Computed values

- tetragonal SrNi$_2$GaSi (P4/nmm): hybrid DFT (HSE06) (remark: doubtful: it relaxed to a cell whose proportions differ from the given one's by over 8%) calculated band gap 0.0 eV
- rhombohedral GaBiAl$_2$O$_6$ (R3), 1 + 1 superlattice: RPA@r2SCAN formation energy -2.4 eV/atom
- orthorhombic Ca$_4$Pt$_4$AlCd (Pmmn), 2 + 2 superlattice: DFT-PBEsol formation energy -0.9 eV/atom
- CsTlNiSe2 (Imm2): hybrid DFT (HSE06) volume 30 Å³/atom
- tetragonal Cr$_4$BC (P4/nbm), 1 + 1 superlattice: mBEEF (remark: doubtful: it includes the strain energy of another functional's geometry) formation energy 0.1 eV/atom
- rhombohedral Ba$_3$PtPd$_8$ (R-3m): PET-OMat-S (machine-learned potential) volume 21 Å³/atom
- Lu2SbAs (R-3m, no. 166): hybrid DFT (HSE06) formation energy -1.4 eV/atom
- monoclinic MnCoFe$_6$Pd$_2$Ni$_2$ (Pm), 2 + 2 superlattice: hybrid DFT (HSE06) density of states within about 0.4 eV of the Fermi level 0.359 states/eV per atom, spin polarisation near the Fermi level -47.36 %, largest spin moment on one atom 3.740 μB
- rhombohedral Ta$_2$NbW$_3$ (R-3m): PET-OMAD-S (machine-learned potential) formation energy 0.1 eV/atom
- CaAg2 (P6/mmm): SevenNet-0 (machine-learned potential) volume 24 Å³/atom; vs lab value: CaAg2 (Imma): volume 23.05 Å³/atom (diffraction)
- cubic LiMgYAg (F-43m), 1 + 1 superlattice: DFT (LDA) density of states within about 0.4 eV of the Fermi level 0.842 states/eV per atom
- monoclinic MoTeSeF (P2/m), 1 + 1 superlattice: DFT (LDA) (remark: doubtful: the cells may differ in a second way, such as a distortion that only some of them made, so their differences needn't come from the stated change) density of states within about 0.4 eV of the Fermi level 0.435 states/eV per atom